DFT results

| Formula | Symmetry | Case | measured | Method | Cell volume per atom [Å^3/atom] |
|---|---|---|---|---|---|
| V6RuCo | Pm-3 | - | - | PBEsol | 12.6 |
| Ti3Cu4 | I4/mmm | +2% biaxial strain in the (001) plane | unstrained Ti3Cu4 (I4/mmm): volume 13.86 Å³/atom (diffraction) | PBEsol | 13.7 |
| MgTaAu2 | I4/mmm | - | - | r²SCAN+SOC | 17.4 |
| tantalum arsenide | I4_1md | +0.5% [001] uniaxial strain | - | SevenNet-0+D3(BJ) (machine-learned potential) | 17.1 |
| CsCl-type LaZn | - | - | volume 26.37 Å³/atom (diffraction) | PBEsol | 25.1 |
| La3Sn | Pm-3m | - | volume 33.65 Å³/atom (diffraction) | PBEsol | 30.3 |
| Nb5Cr | Cmmm | under 10 GPa pressure | - | HISS | 16.1 |
| CdHgZn2Te4 | Cm | - | - | Stillinger-Weber (force field) | 31.0 |
| CaRuCdH6 | Cm | - | - | r2SCAN | 9.5 |
| Cs3Bi3Te2SSe3 | Cm | - | - | r²SCAN+rVV10 | 35.2 |
| La4Pd2Zn3Ag3 | Fmm2 | - | - | SCAN+rVV10 | 22.9 |
| KNaTl2Si2 | P4mm | - | - | r2SCAN | 28.2 |
| MoPt2Cu | P4/mmm | - | - | r2SCAN | 14.3 |
| SrYCd4 | I-4m2 | - | - | r²SCAN+SOC | 28.2 |
| wurtzite aluminum nitride | P6_3mc | -1% [0001] uniaxial strain | unstrained AlN (P63mc): volume 10.43 Å³/atom (diffraction) | PET-OMAD-S (machine-learned potential) | 10.4 |
| Mg2HgZn2Se5 | R3m | - | - | AM05 | 25.3 |
| CdZnSSe | Pmm2 | biaxially strained by +2.4% in the (001) plane | - | Stillinger-Weber (force field) | 24.3 |
| SrTiN2 | P4/nmm | - | - | LDA | 13.8 |
| CaTiSnO5 | C2/c | - | - | HSE06 | 13.3 |
| Na2TlBiI3Br3 | P1 | - | - | PBEsol | 37.1 |
| Ba3Hf3Sb2P4 | P-1 | - | - | WC | 26.0 |
| Ca2LaTaO6 | R-3 | under 10 GPa pressure | - | WC | 13.4 |
| Sr2GaO3H | I4mm | - | - | LDA | 13.2 |
| Nb2Pt | P4/nmm | - | - | HSE06 | 17.0 |